DFT-PBEsol gives ordered GeZr<sub>0.5</sub>Ti<sub>0.5</sub>O<sub>3</sub> in P4/mmm, No. 123 (remark: doubtful) a hole conductivity effective mass (directional harmonic mean) of 1.531 m₀.
DFT-PBE gives alpha-Ti (+1.8% shear, axes [0001] and [1-100]) a computed energy gap of 0.00 eV. Measurements on unstrained Ti (P63/mmc) find a band gap of 0 eV (a metal, no gap).
PET-OMat-S (machine-learned potential) predicts that Hf<sub>2</sub>TiMoN<sub>4</sub> in P4mm, No. 99 has a formation enthalpy of -1.40 eV/atom.
PET-OMat-S (machine-learned potential) predicts that PbAl2SnO6 in Fm-3m (remark: without LO-TO splitting) has a highest-frequency Γ mode without LO–TO splitting of 756 1/cm.
revPBE predicts that PtAuNi<sub>2</sub>Si<sub>4</sub> in Pm, No. 6 has a volume per atom of 14.6 A^3/atom.
DFT-PBE gives Rb<sub>4</sub>PdPtC<sub>4</sub> in C2/m, No. 12 (remark: doubtful) a hole conductivity effective mass (directional harmonic mean) of 0.523 m₀.
MACE-MPA-0 (machine-learned potential) gives HfTaNb<sub>2</sub>Si<sub>8</sub> in Imm2, No. 44 a frequency of the lowest Γ-point optical mode (negative values denote imaginary frequencies) of 83.09 1/cm.
PBE+D3(BJ) gives cinnabar (HgS) in P3<sub>2</sub>21, No. 154 a cell length c of 9.507 Å, a density of 8.245 g/cc and a mean nearest-neighbor separation of 2.424 Å. As measured, it has c = 9.495 Å (α (cinnabar), X-ray diffraction) and a density of 8.1 g/cm³ (cinnabar).
DFT-PBE gives IrCo<sub>2</sub> in P3m1, No. 156 (-0.5% uniaxial deformation along [1-100]) an avg. transverse strain ε<sub>T</sub> of 0.134 %.
DFT-r2SCAN gives ordered TaAs<sub>0.5</sub>P<sub>0.5</sub> in Imm2, No. 44 (-3% (001) biaxial strain) a distance from As to its farthest first-shell neighbor of 2.601 Å and a strain along the (001) plane normal of 3.088 %.
DFT-HSE06 gives a sheet of FeCrO4 (+3% uniaxial strain in its plane, at right angles to a shortest lattice vector) a largest single-site spin moment (m<sub>max</sub>) of 2.107 Bohr magnetons.
HSEsol gives a 2D sheet of MoSe<sub>2</sub> a computed energy gap of 1.95 eV.